{"compound": "CsRb2LuCl6", "space_group": "Fm-3m", "method": "r2SCAN0", "net magnetization [μB per atom]": 0.00}
{"compound": "CsGaSe2", "space_group": "I-4", "method": "PBE", "net magnetization [μB per atom]": 0.00}
{"compound": "SrHS(OH)", "space_group": "P21/m", "method": "r2SCAN+rVV10", "density [g/cm^3]": 2.86, "atomisation energy per atom [eV atom⁻¹]": 4.07}
{"compound": "YbFeGe", "space_group": "C2/m", "method": "r2SCAN", "formation energy from the elements [eV atom⁻¹]": -0.32}
{"compound": "K2BaBr4", "space_group": "I-42d", "method": "HSEsol", "calculated band gap [eV]": 5.54}
{"compound": "KNaO", "space_group": "P4/nmm", "method": "HSE06", "formation energy from the elements [eV atom⁻¹]": -1.08}
{"compound": "NaAg5I6", "space_group": "P3m1", "method": "HSE06+D3", "formation energy from the elements [eV atom⁻¹]": -0.42}
{"compound": "Na4TiS4", "space_group": "I-42m", "method": "r2SCAN+rVV10", "formation energy from the elements [eV atom⁻¹]": -1.38}
{"compound": "Pb3TiO6", "space_group": "R3", "method": "HSE06", "net magnetization [μB per atom]": 0.00}
{"compound": "LaPt2Be2", "space_group": "I4/mmm", "method": "r2SCAN", "formation energy from the elements [eV atom⁻¹]": -0.85}
{"compound": "KInSe2", "space_group": "I-42d", "method": "r2SCANh", "formation energy from the elements [eV atom⁻¹]": -1.11}
{"compound": "AlB2-type tungsten diboride", "method": "PBE", "density [g/cm^3]": 12.83, "signed distance to the hull of all other phases (positive above) [meV per atom]": 287, "atomisation energy per atom [eV atom⁻¹]": 7.05, "electronic density of states at the Fermi level N(EF) [per eV per atom]": 0.46, "measured": "WB2 (hexagonal): density 12.75 g/cm³"}
{"compound": "Cs4NaBr3", "space_group": "Im-3m", "method": "r2SCAN+rVV10", "net magnetization [μB per atom]": 0.00}
{"compound": "BeCN2", "space_group": "Cmc21", "method": "r2SCAN", "formation energy from the elements [eV atom⁻¹]": -0.60}
{"compound": "lithium lanthanum orthosilicate", "space_group": "I-4", "system": "compare: mixture", "method": "BEEF-vdW", "E_f (BEEF-vdW) [eV atom⁻¹]": -2.983, "formation energy uncertainty from the BEEF-vdW ensemble [eV atom⁻¹]": 0.255, "ensemble uncertainty of the reaction energy for formation from the competing phases [meV per atom]": 13, "share of ensemble functionals that energetically favor it over the mixture of competing phases [%]": 0.0}
{"compound": "LiPtAl2", "space_group": "Fm-3m", "method": "PBE", "volume [Å^3/atom]": 14.1, "measured": "volume 13.44 Å³/atom (diffraction)"}
{"compound": "Lu13Ni5", "space_group": "Immm", "method": "r2SCAN", "maximum local magnetic moment [Bohr magnetons]": 0.26, "magnetic polarization J [T]": 0.03, "Fermi-level spin polarization magnitude [%]": 10, "ferromagnetic stabilization energy relative to the lowest competing magnetic order [meV per magnetic atom]": 8.4}
{"compound": "Ni2MoO4", "space_group": "Cmmm", "method": "r2SCAN+U", "volume [Å^3/atom]": 11.0}
{"compound": "trisodium phosphide", "space_group": "Fm-3m", "method": "LAK", "formation energy from the elements [eV atom⁻¹]": -0.41, "measured": "Na3P (Na3As type, P63/mmc): formation enthalpy -32 kcal/mol"}
{"compound": "Li3Co3Te2O12", "space_group": "P-1", "method": "r2SCAN+rVV10", "density [g/cm^3]": 5.58, "signed distance to the hull of all other phases (positive above) [meV per atom]": 29, "atomisation energy per atom [eV atom⁻¹]": 4.46}
{"compound": "BaAg2SnSe4", "space_group": "I222", "method": "r2SCAN", "volume [Å^3/atom]": 28.6, "measured": "volume 27.81 Å³/atom (298 K, diffraction)"}
{"compound": "Li2OsVO6", "space_group": "Pnn2", "method": "r2SCAN+U", "maximum local magnetic moment [Bohr magnetons]": 1.13, "magnetic polarization J [T]": 0.00, "ferromagnetic stabilization energy relative to the lowest competing magnetic order [meV per magnetic atom]": -66.4}
{"compound": "CoRhO2", "space_group": "R-3m", "method": "r2SCAN", "net magnetization [μB per atom]": 0.00}
{"compound": "sodium chromium oxide", "space_group": "R3m", "method": "r2SCAN+U", "volume [Å^3/atom]": 10.3}